Formula  Symmetry  System  Theory  Remark  Result  experimental value
rhombohedral lanthanum niobium carbide (LaNbC2)  R-3m, no. 166  -  PBEsol  -  formation energy -0.2 eV per atom  -
Cd2ZnS2Se  I-4m2  -0.5% biaxial strain in the (001) plane  PET-OMat-S (machine-learned potential)  -  lowest optical phonon frequency at Γ (imaginary shown as negative) 43.68 cm⁻¹  -
trigonal Al3Y2BN6  P3m1, no. 156  -  PBE  -  formation energy -0.9 eV per atom  -
hcp copper  P6_3/mmc, no. 194  biaxial ε_∥ = +2%, (11-20) plane  PBEsol  -  lattice parameter a 2.536 Å; lattice parameter c 4.219 Å; crystal density 9.140 g/cm3; nearest-neighbor distance averaged over all atoms 2.471 Å; shortest Cu–neighbor distance in the first coordination shell 2.471 Å; longest Cu bond length in the first coordination shell 2.566 Å  unstrained Cu (fcc, Fm-3m): density 8.93 g/cm³
MgZnPI  -  sheet  PBE+D3(BJ)  doubtful  IP 3.3 eV  -
breithauptite (NiSb)  P63/mmc  -  r2SCAN  -  D(E) averaged from about 0.2 eV below to about 0.2 eV above E_F 0.486 states/eV per atom; mean Fermi velocity ⟨v_F⟩ 6.378 10⁵ m/s  -
trigonal titanium tantalum vanadium carbide (TiTa2V5C4)  P3m1, no. 156  -  SevenNet-l3i5 (machine-learned potential)  -  formation energy -0.5 eV per atom  -
magnesium diiodide (MgI2)  -  freestanding sheet  PBEsol  -  nearest-neighbor distance averaged over all atoms 2.910 Å; thickness between the outermost atoms 3.340 Å; lattice parameter a 4.129 Å; mean bond length between the I site and its 3 nearest neighbours 2.910 Å  -
tetragonal PdMg2Zn intermetallic  P4/mmm, no. 123  -  MACE-MPA-0 (machine-learned potential)  -  formation energy -0.4 eV per atom  -
L12 Ni3Mn  -  biaxial ε_∥ = -0.75%, (001) plane  PBE  -  D(E) averaged from about 0.2 eV below to about 0.2 eV above E_F 0.980 states/eV per atom; mean Fermi velocity ⟨v_F⟩ 2.705 10⁵ m/s; DOS spin polarization near E_F 1.38 %; highest spin moment of any atom 3.169 μB; E(ε) − E(0) 1.079 meV atom⁻¹; mean in-plane stress σ_∥ (positive = tensile) -1.852 GPa  unstrained Ni3Mn (Cu3Au type, ordered, Pm-3m): ordered moment 3.18 μB (for Mn, 298 K, neutron diffraction)
trigonal PdAu2In3 intermetallic  P3m1, no. 156  -  r2SCAN  doubtful: it includes the strain energy of another functional's geometry  formation energy -0.1 eV per atom  -
monoclinic gallium aluminum arsenide (Ga5AlAs6)  Cm, no. 8  -  PBEsol  -  directional harmonic mean hole mass ⟨1/m_h*⟩⁻¹ 0.088 m0  -
rosiaite (lead metaantimonate)  -  -  r2SCAN  -  lattice parameter a 5.318 Å; lattice parameter c 5.409 Å; crystal density 6.853 g/cm3; nearest-neighbor distance averaged over all atoms 2.061 Å; shortest Pb–neighbor distance in the first coordination shell 2.574 Å; longest Pb bond length in the first coordination shell 2.574 Å  a = 5.295, c = 5.372 Å (single crystal, single-crystal X-ray diffraction)
orthorhombic ZnGePAs  I2_12_12_1, no. 24  -2% axial strain in the [010] direction  HSE06@PBE  -  calculated E_g (direct) 1.263 eV  -
rhombohedral nickel copper selenide (Ni5CuSe6)  R-3, no. 148  -  MACE-MPA-0 (machine-learned potential)  -  formation energy -0.2 eV per atom  -
Sn2CGe  P-4m2  at 6 GPa  PBEsol  -  lowest optical phonon frequency at Γ (imaginary shown as negative) 58.34 cm⁻¹  -
orthorhombic yttrium scandium indium nitride (YScIn2N4)  Fmmm, no. 69  +1.5% axial strain in the [010] direction  vdW-DF  -  average volume per atom 14 Å³ per atom  -
hexagonal copper magnesium silicide (Cu4MgSi)  P-6m2, no. 187  P = 10 GPa  r2SCAN  -  D(E) averaged from about 0.2 eV below to about 0.2 eV above E_F 0.132 states/eV per atom  -
NbWS3Te  P3m1  -3% biaxial strain in the (0001) plane, other dimensions held  PBE+D3(BJ)  -  D(E) averaged from about 0.2 eV below to about 0.2 eV above E_F 0.352 states/eV per atom; mean in-plane stress σ_∥ (positive = tensile) -6.951 GPa  -
orthorhombic titanium tungsten silicide (TiWSi4)  Cmmm, no. 65  -  PBE  -  average volume per atom 14 Å³ per atom  -
Hf4SSe5Te2  Pm  -  PBE  doubtful: it includes the strain energy of another functional's geometry  formation energy -1.1 eV per atom  -
Mg3ZnO4  P3m1  -  PBE  -  average volume per atom 12 Å³ per atom  -
SnO  -  sheet, +1.5% uniaxial strain in its plane, at right angles to a shortest lattice vector  PBE  -  nearest-neighbor distance averaged over all atoms 2.249 Å; thickness between the outermost atoms 2.359 Å; shortest O–neighbor distance in the first coordination shell 2.249 Å; longest O bond length in the first coordination shell 2.266 Å; transverse in-plane strain ε_trans -1.554 %  -
orthorhombic platinum nickel silicide (PtNiSi2)  Pmn2_1, no. 31  biaxial ε_∥ = -0.8%, (100) plane  SevenNet-l3i5 (machine-learned potential)  -  E(ε) − E(0) 0.750 meV atom⁻¹; mean in-plane stress σ_∥ (positive = tensile) -1.082 GPa  -
monoclinic MgSr2B2S6  C2/m, no. 12  -  WC  -  average volume per atom 21 Å³ per atom  -
TlIn3SbBi3  Amm2  -  r2SCAN  -  calculated band gap 0.0 eV  -
rhombohedral NbSTe  R3m, no. 160  -  PBE+D3(BJ)  -  crystal density 6.446 g/cm3; nearest-neighbor distance averaged over all atoms 2.572 Å; lattice parameter a 3.463 Å; lattice parameter c 18.79 Å; mean bond length between the Nb site and its 6 nearest neighbours 2.630 Å  -
ZrMoS4  -  sheet, +0.5% biaxial strain in its plane  GFN1-xTB (tight binding)  -  E(ε) − E(0) 0.560 meV atom⁻¹; average in-plane stress σ_2D (+ tensile, − compressive) 0.492 N/m  -
lonsdaleite (C)  P63/mmc  +0.8% biaxial strain in the (0001) plane  PBE  -  directional harmonic mean hole mass ⟨1/m_h*⟩⁻¹ 0.459 m0; E(ε) − E(0) 2.744 meV atom⁻¹; mean in-plane stress σ_∥ (positive = tensile) 9.876 GPa  unstrained C (diamond, Fd-3m): hole mass 0.75 m_e (Hall effective mass)
cubic zirconium vanadium carbide (Zr3V3C)  Fd-3m, no. 227  -  PBE  -  net magnetization 0.0 μ_B/atom  -
trigonal MgI2O6  P3, no. 143  biaxial ε_∥ = +0.8%, (0001) plane  PBE+D3(BJ)  -  lattice strain perpendicular to the (0001) planes -0.994 %  -
fct PtCo  -  without spin polarization  LDA  doubtful: it includes the strain energy of another functional's geometry  relative energy (reference: run with ferromagnetic initial moments) 180.0 meV per Co atom  -